crystal, space group, case, functional, remark, result, measured
Ga2Al3NP4(010), Cm, 7.4-Å-thick slab, PBEsol, -, VBM depth below vacuum 5.56 eV, -
Pd3P2S8, P-3m1, -, LDA, -, directional harmonic mean hole mass ⟨1/m_h*⟩⁻¹ 1.195 m0, -
AgTaS3, Pnma, -, PET-OMat-S+D3(BJ) (machine-learned potential), -, compression modulus 34 GPa, -
Zr2CN(11-20), R-3m, 6.5-Å-thick slab, r2SCAN, -, workfunction 3.14 eV, -
InAl5, C2/m, "neutral Al vacancy (V_Al) (site 1 of 3), simulation box of 36 atoms", PBEsol, -, density of states N(E) averaged over approximately E_F ± 0.4 eV 0.428 states/eV per atom, -
Cu3Au-type ZrIr3(111), -, 13.8-Å-thick slab, rev-vdW-DF2, -, density of states N(E) averaged over approximately E_F ± 0.2 eV 0.964 states/eV per atom, -
HfSnS4, -, "Cl substitutional on S (Cl_S) (next to 2 Hf and 1 Sn) in a sheet, Cl doping level: 12.5%", PBEsol, doubtful, workfunction 5.32 eV, -
BiSc3Se2TeS3, -, 2D slab, PBE, -, formation enthalpy -1.34 eV/atom, -
Mo2SSe3, Cm, -, PET-MAD-S 1.6 (machine-learned potential), doubtful: it includes the strain energy of another functional's geometry, formation enthalpy -0.79 eV/atom, -
GaAl, Pm, "Zn substitutional on Al (Zn_Al) (next to 8 Al and 4 Ga), substitution level 1/16", PBEsol, -, a 4.886 Å; length of lattice vector b 3.011 Å; cell length c 9.432 Å; mean distance between the dopant and its 12 nearest neighbours 2.857 Å; volume change per atom -0.229 %, -
cubic SrTiO3, Pm-3m, -, LDA, -, mean clamped-ion dielectric constant 6.287; long-wavelength index of refraction (isotropic average) 2.507; extraordinary minus ordinary refractive index 0.000, "electronic permittivity 6.2 (from n squared), refractive index 2.38 (cubic, at 656.3 nm); SrTiO3 (phase not stated): size of the birefringence 0.0024 (single crystal, fully 18O-substituted, approximate low-temperature maximum, under 1.40 kV/cm along [110], rotating analyzer)"
SrAl4, I4/mmm, "Zn substituting for Al (4-fold site), 1 in 20", PBEsol, -, energy of substitution -0.13 eV, -
Li2TaSbO6, R-3, -, HSE06@PBE, -, calculated band-gap energy 4.96 eV, -
Pt2Si3, P63/mmc, "(0001) surface, 12.0 Å film", PBEsol, -, density of states N(E) averaged over approximately E_F ± 0.2 eV 0.301 states/eV per atom, -
L10 NiCu, P4/mmm, "(110) surface, 10.5 Å film", PBEsol, -, workfunction 5.00 eV, -
LaZnSbO, -, "thin film exposing the (100) face, approximately 8 Å thick, indexed in the ordered unit cell, with As on the outermost Sb sites", HSE06, -, conduction band minimum below the vacuum level 1.75 eV, -
15R-ZnS, R3m, -, PBE, -, atomic volume 20.2 Å³ per atom, "volume 19.85 Å³/atom (15-layer polytype, diffraction)"
rock-salt TaC, Fm-3m, -, RPBE, -, density of states N(E) averaged over approximately E_F ± 0.2 eV 0.311 states/eV per atom; mean carrier speed at the Fermi energy 9.679 10⁵ m/s, -
Li3Ag3Sn2, Pmm2, "at a (001) biaxial strain of -1%, indices referred to the ordered structure's axes", optB88-vdW, -, density of states N(E) averaged over approximately E_F ± 0.4 eV 0.268 states/eV per atom, -
Li2Mg(100), Cmcm, 7.3-Å-thick slab, PBEsol, doubtful: it includes the strain energy of another functional's geometry, surface energy per unit area 0.64 J m-2, -
Al5PAs4(11-20), R3m, 6.0-Å-thick slab, rev-vdW-DF2, -, conduction band minimum below the vacuum level 5.19 eV, -
TaW3Si8, Fmmm, -, WC, -, density of states N(E) averaged over approximately E_F ± 0.4 eV 0.227 states/eV per atom, -
Ti2MnCo, P4/mmm, -, RPBE, doubtful, density of states N(E) averaged over approximately E_F ± 0.2 eV 0.480 states/eV per atom; spin polarization near the Fermi level 11.45 %, -
Al3GaAs4, P-43m, -, PBEsol, -, atomic volume 23.0 Å³ per atom, -